Computed values

| crystal | symmetry | case | method | remark | computed energy band gap [eV] | observed |
|---|---|---|---|---|---|---|
| monoclinic PdSeTe | P2₁/c | uniaxial [010] strain of +0.8% | HSE06 | - | 0.00 | - |
| B3P2Sb | P3m1 | -1% biaxial strain in the (0001) plane | PBEsol | doubtful: the gap is so narrow that the bands may be crossed or inverted | 0.05 | - |
| CsKTlTaSe4 | I222 | - | B3PW91 | - | 3.52 | - |
| orthorhombic La₃P₂Te | Immm | - | PBEsol | - | 0.00 | - |
| trigonal CV₂ | P3̄m1 | uniaxial [112̄0] strain of -2.4% | PBEsol | - | 0.00 | unstrained VC0.5 (alloy, orthorhombic, Pbcn): band gap = 0 eV (a metal, no gap) |
| KBiS2 | R3m | at 3 GPa | HSE06 | - | 2.08 | KBiS2 (R-3m) at ambient pressure: band gap = 1.55 eV (powder, diffuse reflectance) |
| In3Ga2AlP6 | P-4m2 | - | HSE06 | - | 2.05 | - |
| rhombohedral Mg₆Se₃Te₄Zn | R3m | - | AM05 | - | 1.82 | - |